Q: What does r2SCAN+rVV10 give for Ag3GeS4 in I-42m?
A: The density ρ is 4.95 g/cc, the ΔE vs. competing phases is 43 meV atom⁻¹, the cohesive energy is 3.44 eV atom⁻¹ and the Fermi-level density of states is 0.92 per eV per atom.

Q: What does r2SCAN+rVV10 give for Zn2MnTa2O8 in C2/c?
A: The volume is 11.4 Å³ per atom.
Experiment gives it a volume of 11.48 Å³/atom (diffraction).

Task: estimate the r²SCAN result for a Sc2ZrN3(001) slab in I4/mmm (remark: on (001), with the saddle 0.05 eV below the gas).
Answer: kinetic barrier to dissociative adsorption of NH3 gas with the r2SCAN meta-GGA 0.00 eV

Task: estimate the HSE06 result for ordered Hf0.25Zr0.75O2 in I-42m.
Answer: static k value 55.8